Simulation summary

Compound; Space group; System; lab value; Method; Calculated VBM–CBM gap [eV]
YAl4BN6; P3m1; -; -; HSE06 hybrid DFT; 3.1
Ba₂TiSnO₆; P4/mmm; -; -; HSE06 hybrid DFT; 3.7
B-phase vanadium dioxide; -; (001)-plane biaxial strain: +1.6%; VO2 (C2/m): band gap 0.6 eV (give or take 0.1, in a phase that strain holds, at an unstated temperature, by infrared spectroscopy and ellipsometry, on a twinned crystal); r2SCAN meta-GGA; 0.0
WMo3O12; -; sheet, -1% biaxial strain in its plane; -; HSE06@PBE; 3.0
Tl₂RbBiI₆; Fm-3m; cell parameters taken from Cs₂RbBiI₆; -; PBE0; 4.1
Co10NiCu; P3m1; -; -; WC; 0.0
HfNbGe2O8; P-4m2; on the lattice of HfNbTi2O8; -; DFT (PBE); 0.0
ordered In₀.₅Ga₀.₅P; P-4m2; cell parameters taken from InGaAs₂; unstrained In0.5Ga0.5P (alloy, F-43m): band gap 1.85 eV (direct); HSE06 hybrid DFT; 0.9
Zr₃Mn₃Bi₂; R32; cell parameters taken from Zr₃Mo₃Bi₂; -; r2SCAN meta-GGA; 0.0
NaCl-type barium telluride; -; -; -; GW (G0W0@PBE); 2.5
ordered In₁.₅Ga₀.₅NAs; P-4m2; (100)-plane biaxial strain: -2%; -; PBE+D3; 0.0
NbMoCo6; P-6m2; -; -; WC; 0.0
TiNbSi₄; Amm2; -; -; DFT-LDA; 0.0
NbMoSSe₃; P3m1; -; -; PBE+D3(BJ); 0.0
zinc-blende GaAs; F-43m; -; band gap 1.42 eV (sphalerite, 298 K); DFT-LDA; 0.5
Y₂SiGeO₇; Cm; -; -; MS2; 4.9
BaSrZrSnO₆; P4/nmm; -; -; mBJ; 3.7
cubic perovskite KMnF3; Pm-3m; -1% biaxial strain in the (001) plane; -; DFT (PBEsol); 2.1
Mg₃SSe₂; P3m1; -0.5% axial strain in the [11-20] direction; -; GW (G0W0@PBE); 3.9
ordered In₀.₅Al₀.₅Bi; R3m; -; -; HSE06 hybrid DFT; 0.0
rock-salt cesium chloride; Fm-3m; (001)-plane biaxial strain: +2%; unstrained CsCl (Pm-3m): band gap 8.1 eV; DFT (PBEsol); 4.8
2H-silver gallium oxide; P6₃/mmc; ε_biax = -3.6% in the (0001) plane, all other strains zero; unstrained AgGaO2 (β, cristobalite type): band gap 2.18 eV; HSE06@PBE; 1.9
Ge2SSe; Pm; +1% biaxial strain in the (001) plane; unstrained Ge2SSe (alloy, Pnma): band gap 1.28 eV (optical absorption); HSE06@PBE; 1.7
Ag5CuSn2; Pmm2; -1.5% uniaxial strain along [100]; -; PBE+D3(BJ); 0.0